{"formula": "monoclinic U2BC", "sg": "P21/m, No. 11", "case": "without spin polarization", "xc": "r²SCAN", "cell volume per atom [Å3/atom]": 13.9}
{"formula": "monoclinic BaCoTe2O6", "sg": "P21, No. 4", "xc": "r2SCAN+U", "total magnetic moment per atom [Bohr magnetons per atom]": 0.00}
{"formula": "BiI3", "sg": "P63/m", "xc": "GGA-PBE", "theoretical minimum direct band gap [eV]": 2.42, "lab value": "BiI3 (R-3): smallest direct gap 1.96 eV (single crystal, spectroscopic ellipsometry)"}
{"formula": "Fe7Sn", "sg": "Im-3m", "xc": "r²SCAN", "total magnetic moment per atom [Bohr magnetons per atom]": 2.28}
{"formula": "orthorhombic BiLu2O4Cl", "sg": "Cmcm, No. 63", "xc": "GGA-PBE", "cell volume per atom [Å3/atom]": 16.0}
{"formula": "orthorhombic La2NBr3", "sg": "Ibam, No. 72", "xc": "HSE", "theoretical minimum direct band gap [eV]": 4.20}
{"formula": "δ-Al3Ni2 (0001) surface", "sg": "P-3m1, No. 164", "case": "without spin polarization", "xc": "r²SCAN", "electron work function [eV]": 4.39}
{"formula": "SrIr2As2", "sg": "I4/mmm", "xc": "r²SCAN", "cell volume per atom [Å3/atom]": 20.2}
{"formula": "monoclinic MgLi2S2", "sg": "Cm, No. 8", "xc": "r²SCAN", "total magnetic moment per atom [Bohr magnetons per atom]": 0.00}
{"formula": "monoclinic Pb3S2I2", "sg": "C2/m, No. 12", "xc": "HSE", "theoretical band gap [eV]": 1.96}
{"formula": "tetragonal MgClF", "sg": "P4/nmm, No. 129", "xc": "r²SCAN", "theoretical density [g/cm3]": 2.83, "formation energy ΔE_cp relative to the most competing phases [meV/atom]": 180, "energy of cohesion [eV per atom]": 4.11}
{"formula": "Li7O2N", "sg": "R3m", "xc": "HSE", "theoretical minimum direct band gap [eV]": 4.18, "theoretical density [g/cm3]": 1.89, "formation energy ΔE_cp relative to the most competing phases [meV/atom]": 129}
{"formula": "Na5Cr3O8", "sg": "C2", "xc": "r2SCAN+U", "total magnetic moment per atom [Bohr magnetons per atom]": 0.44}
{"formula": "Hf3Pt15Cu2", "sg": "P4mm", "xc": "GGA-PBE", "theoretical density [g/cm3]": 18.88, "formation energy ΔE_cp relative to the most competing phases [meV/atom]": 21, "energy of cohesion [eV per atom]": 6.14, "electronic DOS g(E_F) [per eV per atom]": 0.80}
{"formula": "hexagonal Ni3Sc3SiAs2", "sg": "P-62m, No. 189", "xc": "r²SCAN", "enthalpy of formation [eV per atom]": -1.03}
{"formula": "monoclinic MgP4", "sg": "P21/c, No. 14", "xc": "r²SCAN", "r2SCAN electronic dielectric constant": 9.14}
{"formula": "2H-MoS2", "xc": "HSE", "theoretical band gap [eV]": 1.47}
{"formula": "Li2Fe3RuO8", "sg": "Cc", "xc": "HSE", "theoretical band gap [eV]": 2.12}
{"formula": "CuFeO(PO4)", "sg": "C2/c", "xc": "r²SCAN", "total magnetic moment per atom [Bohr magnetons per atom]": 0.00}
{"formula": "LuMnAl", "sg": "P4/nmm", "xc": "r²SCAN", "theoretical density [g/cm3]": 7.01, "energy of cohesion [eV per atom]": 4.00, "electronic DOS g(E_F) [per eV per atom]": 0.448}
{"formula": "β1-NiZn", "sg": "P4/mmm", "xc": "r²SCAN", "bulk modulus [GPa]": 171}
{"formula": "CaTiN2", "sg": "P21/c", "xc": "GGA-PBE", "theoretical density [g/cm3]": 3.24, "energy of cohesion [eV per atom]": 5.74}
{"formula": "orthorhombic SrAg2GeS4", "sg": "Pmn21, No. 31", "xc": "r²SCAN", "theoretical density [g/cm3]": 4.34, "energy of cohesion [eV per atom]": 3.75, "lab value": "SrAg2GeS4 (tetragonal, I-42m): density 4.688 g/cm³ (calculated from X-ray cell)"}
{"formula": "hexagonal VFeN2", "sg": "P63/mmc, No. 194", "xc": "r²SCAN", "largest atomic magnetic moment [μB]": 2.68, "μ_0M_s [T]": 0.95, "magnitude of the spin polarization at the Fermi level [%]": 15, "ferromagnetic stabilization energy relative to the lowest competing magnetic order [meV per magnetic atom]": 12}